{"compound": "Li2CdZnF6", "space_group": "R3", "method": "GGA-PBEsol", "remark": "without LO-TO splitting", "highest-frequency Γ mode without LO–TO splitting [cm⁻¹]": 453}
{"compound": "InAlPAs", "space_group": "P3m1", "method": "GGA-PBE", "E_f [eV per atom]": -0.35}
{"compound": "barium hafnium oxide (Ba3HfO5)", "space_group": "I4/mcm", "method": "DFT-LDA", "lowest zone-centre optic mode frequency (negative when imaginary) [cm⁻¹]": -100.8}
{"compound": "intermetallic CoAgCu2", "space_group": "R-3m", "method": "EAM (force field)", "modulus of rigidity (Hill average) [GPa]": 33.95, "polycrystalline Young's modulus (Hill) [GPa]": 93.32, "stiffness matrix element C11 [GPa]": 177.5, "stiffness matrix element C12 [GPa]": 97.50, "stiffness matrix element C13 [GPa]": 85.77, "stiffness matrix element C33 [GPa]": 226.1}
{"compound": "intermetallic GdNi9Sn2", "space_group": "P4/mbm", "method": "PBE+U", "E_f [eV per atom]": -0.23}
{"compound": "AgBiO3", "space_group": "R-3", "system": "+2.4% uniaxial strain along [0001]", "method": "PET-OMat-S (machine-learned potential)", "volume per atom [Å³ per atom]": 15.6, "measured": "unstrained AgBiO3 (R-3): volume = 14.81 Å³/atom (diffraction)"}
{"compound": "lithium tantalum niobium oxide (Li2TaNbO6)", "space_group": "R3", "system": "R3 order with 70% unlike pairs", "method": "DFT-LDA", "lattice constant a [angstrom]": 5.079, "unit-cell parameter c [angstrom]": 13.69, "theoretical density [g/cc]": 6.253, "mean nearest-neighbour distance [angstrom]": 1.921}
{"compound": "wurtzite InAs", "space_group": "P63mc", "method": "r²SCAN", "volume per atom [Å³ per atom]": 28.5, "measured": "InAs (F-43m): volume = 27.79 Å³/atom (diffraction)"}
{"compound": "SnSi4C5", "space_group": "I-4", "method": "MACE-MPA-0 (machine-learned potential)", "volume per atom [Å³ per atom]": 11.5}
{"compound": "SnSeS", "system": "sheet, +1.5% biaxial strain in its plane", "method": "PET-OMat-S (machine-learned potential)", "total energy per atom referenced to zero strain [meV/atom]": 4.238, "average in-plane stress (tensile positive) [N/m]": 1.065}
{"compound": "rubidium zirconium iron arsenide (RbZrFeAs2)", "space_group": "I-4m2", "system": "spins alternating (101) planes", "method": "GGA-PBEsol", "theoretical density [g/cc]": 5.064, "mean nearest-neighbour distance [angstrom]": 2.772}
{"compound": "intermetallic Cu3Sn", "space_group": "Pmmn", "method": "rSCAN", "D(E) averaged from about 0.2 eV below to about 0.2 eV above EF [states/eV per atom]": 0.255}
{"compound": "strontium zirconium hafnium oxide (Sr2ZrHfO6)", "space_group": "I4/m", "method": "GGA-PBE", "remark": "doubtful", "harmonic mean of the directional hole effective masses [m_e]": 2.241}
{"compound": "potassium lithium niobium oxide (KLiNb2O6)", "space_group": "R3", "method": "GGA-PBE", "lowest zone-centre optic mode frequency (negative when imaginary) [cm⁻¹]": 101.6}
{"compound": "PbAsO3", "space_group": "Fm-3m", "system": "at 4 GPa", "method": "HSE06@PBE", "calculated band gap [eV]": 1.18}
{"compound": "CuSiO3", "space_group": "Imm2", "method": "r²SCAN", "D(E) averaged from about 0.2 eV below to about 0.2 eV above EF [states/eV per atom]": 0.244, "spin polarisation near the Fermi level [%]": -99.65, "maximum local spin moment [μB]": 0.623}
{"compound": "Al6N5P", "space_group": "P3m1", "method": "GGA-PBEsol", "E_f [eV per atom]": -1.15}
{"compound": "GeSi5", "space_group": "C2/m", "method": "DFT-LDA", "min. Ge–1NN distance [angstrom]": 2.368, "first-shell Ge bond distance (max.) [angstrom]": 2.393}
{"compound": "zinc indium gallium oxide (Zn4InGaO7)", "space_group": "P63/mmc", "method": "SevenNet-0 (machine-learned potential)", "E_f [eV per atom]": -1.58}
{"compound": "cesium thallium fluoride (CsTlF3)", "space_group": "Fm-3m", "system": "+0.8% biaxial strain in the (110) plane", "method": "GGA-PBEsol", "total energy per atom referenced to zero strain [meV/atom]": 0.260, "mean in-plane stress σ∥ (positive = tensile) [GPa]": 0.293}
{"compound": "Au3InSn4", "space_group": "P-3m1", "system": "-1.5% biaxial strain in the (11-20) plane", "method": "DFT-LDA", "D(E) averaged from about 0.4 eV below to about 0.4 eV above EF [states/eV per atom]": 0.405, "total energy per atom referenced to zero strain [meV/atom]": 2.063, "mean in-plane stress σ∥ (positive = tensile) [GPa]": -0.933}
{"compound": "ScInN2", "space_group": "R3m", "method": "r²SCAN", "volume per atom [Å³ per atom]": 15.1}
{"compound": "NiCrS2Br2", "system": "two-dimensional structure", "method": "GGA-PBEsol", "D(E) averaged from about 0.2 eV below to about 0.2 eV above EF [states/eV per atom]": 0.440, "maximum local spin moment [μB]": 2.503}
{"compound": "intermetallic Mg2GdPtCd2", "space_group": "P-62m", "method": "PBE+U", "magnetic moment [μ_B/atom]": 1.24}